Calculated properties

DFT-PBEsol gives a neutral Co self-interstitial (Co_i) in Ni3CoSi8 (Pmmm) (24-atom cell) a largest atomic shift in the host crystal of 2.579 Å.
When SnO2 (P42/mnm) is measured, the volume is 11.91 Å³/atom (diffraction). rigid-ion Morse (force field) gives alpha-PbO2-type SnO2 (Pbcn) an atomic volume of 11.8 A^3/atom.
DFT-PBE predicts that a substitutional In impurity at the Ti site (InTi) in SnTiMn2O6 (R3) (1 in 4) has a total magnetic moment per cell of 1 μ_B and a largest atomic spin magnetic moment of 4.038 μ_B.
PBE+D3(BJ) predicts that a 2D slab of In3TeSeS (Cm) (2 layers) has a theoretical minimum vertical band gap of 1.079 eV.
DFT (LDA) gives a neutral Ti vacancy in TiNi5 (F-43m) (24-atom cell, Ni-rich) a formation enthalpy of 3.74 eV.
DFT-PBE predicts that Bi substituting for Ge in CaPd2Ge2 (I4/mmm) (under -1.5% of biaxial strain in the (001) plane (on the ordered crystal's own axes), 1 in 10) has a DOS within ~0.4 eV of EF of 0.534 states/eV per atom.
DFT-PBE predicts that zinc-blende Si0.5Ge0.5 has an atomic volume of 22.1 A^3/atom.
DFT-PBEsol gives Mo3TiN2 (Imm2) an atomic volume of 11.7 A^3/atom.
DFT-PBEsol gives a (10-10) surface slab of Zr (about 11 Å thick, with Ta for the outermost Zr) a DOS within ~0.2 eV of EF of 1.547 states/eV per atom.
SevenNet-l3i5 (machine-learned potential) gives In2NiLi3Mg2 (P-4m2) a bulk modulus B0 of 41 GPa.
HSE06@PBE gives Ga2InP3(0 1 0) surface (Imm2) (5.9 Å film) a theoretical band-gap energy of 0.82 eV.
PW91 predicts that the (11-20) surface of ScCuS2 (P3m1) (5.6 Å film) (remark: doubtful: it includes the strain energy of another functional's geometry) has a surface energy σ of 0.74 J m⁻².
DFT-r2SCAN predicts that SnHfSr2O6(1 0 0) surface (I4/m) (8.7 Å film) has an electron affinity of 3.13 eV.
DFT-PBE predicts that PtIr (P4/mmm) (remark: doubtful: it includes the strain energy of another functional's geometry) has a mixing energy relative to Pt and Ir in the Fm-3m structure of 121.2 meV/atom.
MACE-MPA-0 (machine-learned potential) gives KRbSn2O3 (R-3m) a bulk modulus B0 of 21 GPa.
As measured, TaYO4 (P2/c) has a formation enthalpy of -2067 kJ/mol (M' monoclinic, powder, 298 K, oxide melt solution calorimetry with literature oxide enthalpies). MACE-MPA-0 (machine-learned potential) gives M'-TaYO4 an enthalpy of formation of -3.43 eV/atom.
DFT-PBE predicts that Cd3Hg2SeTe4 (I-4m2) has a lowest zone-centre optic mode frequency (negative when imaginary) of 19.68 cm⁻¹.
Measurements on Si (Fd-3m) find a shear modulus of 65.97 GPa (298 K, quasi-isotropic), a Young's modulus of 162 GPa, a C11 of 166 GPa (cubic, single crystal, 298 K), a C12 of 63.93 GPa (diamond, 298 K, p-type, 410 ohm cm, ultrasound), a C44 of 79.2 GPa (diamond, single crystal) and a Poisson's ratio of 0.22 (polycrystal, polysilicon). DFT-PBE predicts that c-Si has a VRH shear modulus G of 62.69 GPa, an isotropic Young's modulus in the Voigt–Reuss–Hill (VRH) scheme of 152.3 GPa, a single-crystal elastic constant C11 of 153.2 GPa, a single-crystal elastic constant C12 of 56.78 GPa, a single-crystal elastic constant C44 of 74.76 GPa and a νH of 0.214.
DFT-PBEsol predicts that the (001) surface of Ni2Cu3 (C2/m) (5.3 Å film) has a DOS within ~0.2 eV of EF of 1.072 states/eV per atom, a near-EF spin polarization of -52.33 % and a largest atomic spin magnetic moment of 0.354 μ_B.
PBE+D3(BJ) gives a neutral Se-on-S antisite defect (SeS) (site 1 of 3) in WNbS3Se (P3m1) (24-atom cell, from the pure elements) a formation enthalpy of 0.51 eV.
DFT-r2SCAN predicts that Al2GaSb3(11-20) surface (P3m1) (4.3 Å film) has an electron affinity of 3.67 eV.
DFT-PBEsol predicts that Sn8CuAu(0 1 0) surface (C222) (17.4 Å film) has a surface energy σ of 0.45 J m⁻².
PBE0@PBE predicts that a neutral O monovacancy (VO) (site 4 of 6) in ordered Hf0.75Zr0.25O2 (Pmm2) (24-atom cell) has a theoretical max. energy gap near EF of 3.342 eV and a theoretical occupied-unoccupied gap of 2.627 eV.
vdW-DF predicts that a (010) surface slab of Mo2W (about 9 Å thick ({110} on the underlying cubic axes), with Re for the outermost Mo) has an E_vac − EF of 4.57 eV.